When Cu1 La2 Si1 (P4/mmm, no. 123) is calculated with MACE-MPA-0 (machine-learned potential), the bulk modulus is 47 GPa.

We ran DFT (PBE) on Al4 As1 B2 P1 Sb4 (P3m1, no. 156) and found that its bulk modulus is 66 GPa.

We ran MACE-MPA-0 (machine-learned potential) on ordered Cd0.25Zn0.75O (P-4m2, no. 115) and found that its bulk modulus is 115 GPa.

We ran PBE+D3(BJ) on Pt1 S2 (P-3m1, no. 164) and found that its bulk modulus is 62 GPa.

We ran MACE-MPA-0 (machine-learned potential) on HgCuSTe (P-4m2) and found that its bulk modulus is 47 GPa.

When Na3NbSe4 (I-43m) is calculated with DFT (LDA), the bulk modulus is 28 GPa.

When B1 Ga2 P3 (Cc, no. 9) is calculated with DFT (LDA), the bulk modulus is 111 GPa.

We ran GFN1-xTB (tight binding) on ordered Si0.5Ge0.125Sn0.375 (P2, no. 3) and found that its bulk modulus is 69 GPa.

When Pd (Fm-3m) is measured, the bulk modulus is 180.8 GPa (fcc). We ran EAM (force field) on Pd and found that its bulk modulus is 195 GPa.

We ran SevenNet-l3i5 (machine-learned potential) on Al1 In6 N7 (C2/m, no. 12) and found that its bulk modulus is 143 GPa.

When C3 Hf2 Ti1 (P-3m1, no. 164) is calculated with PET-OMAD-S (machine-learned potential), the bulk modulus is 230 GPa.

When In4 Mg1 O8 Zn1 (F-43m, no. 216) is calculated with SevenNet-l3i5 (machine-learned potential), the bulk modulus is 137 GPa.

We ran GFN1-xTB (tight binding) on PbGe7 (Pmm2) and found that its bulk modulus is 62 GPa.

We ran DFT (PBEsol) on Ge1 Li2 O6 W1 (P4/m, no. 83) and found that its bulk modulus is 171 GPa.

Experimentally, GaP (zincblende, F-43m) has a bulk modulus of 88.7 GPa. When hexagonal GaP is calculated with SCAN, the bulk modulus is 92 GPa.

When ordered Mg0.75Zn0.25O (Pm-3m, no. 221) is calculated with DFT (PBEsol), the bulk modulus is 168 GPa.

When Sr (Fm-3m) is measured, the bulk modulus is 12.1 GPa (isothermal, piston-cylinder compression). We ran rev-vdW-DF2 on hcp Sr (P63/mmc) and found that its bulk modulus is 12 GPa.

We ran MACE-MPA-0 (machine-learned potential) on Hf2TiO6 (Immm) and found that its bulk modulus is 246 GPa.

We ran DFT (r2SCAN) on MgZn2S3 (P3m1) and found that its bulk modulus is 72 GPa.

When Al4 Bi2 P1 Sb1 (P3m1, no. 156) is calculated with SevenNet-0 (machine-learned potential), the bulk modulus is 47 GPa.

When Pt3Zn (Pm-3m) (on the lattice of Pt3Sn) is calculated with CHGNet 0.3.0 (machine-learned potential), the bulk modulus is 164 GPa.

In the lab, Nb (Im-3m) shows a bulk modulus of 170.7 GPa (298 K, ultrasonic pulse superposition). When Nb is calculated with optB88-vdW, the bulk modulus is 177 GPa.

We ran MACE-MPA-0 (machine-learned potential) on cubic perovskite BaPaO3 and found that its bulk modulus is 104 GPa.

We ran DFT (PBEsol) on ordered HgS0.5Se0.5 (P63mc, no. 186) and found that its bulk modulus is 55 GPa.